Computed values

Formula	Space group	System	Method	Formation energy from the elements [eV/atom]	measured
triclinic Cs₈Zn₁₁GeS₁₆	No. 1	non-spin-polarized	r²SCAN	-1.11	-
triclinic BaAg₂₃ZnNi₇F₄₈	No. 2	-	r²SCAN+U	-1.66	-
orthorhombic Mn₃FeGe₂	No. 72	-	r²SCAN	-0.16	-
cubic LiSiB	No. 216	-	r²SCAN	-0.18	-
hexagonal Ta₃CN₂	No. 189	-	r²SCAN	-1.00	-
cubic Ba₂₆LuO₂₆N	No. 225	-	r²SCAN0	-2.70	-
orthorhombic ZrSi (zirconium monosilicide)	No. 65	-	r²SCAN	-0.66	ZrSi (phase not stated): formation enthalpy -149.5 kJ/mol
Bi2Se3	C2/m	-	r²SCAN+rVV10	-0.41	Bi2Se3 (R-3m): formation enthalpy -139.6 kJ/mol, or -0.2894 eV/atom (powder, 298 K, EMF of concentration cells)
monoclinic Sc₃₇Si₃₀S₇	No. 12	-	r²SCAN	-1.05	-
monoclinic Mg₁₃Cu₁₅Be₅	No. 8	-	r²SCAN	-0.10	-
orthorhombic SrNdGaO₄	No. 39	-	HSEsol	-2.89	-
rhombohedral La₂Cu₂Te	No. 166	-	r²SCAN	-0.82	-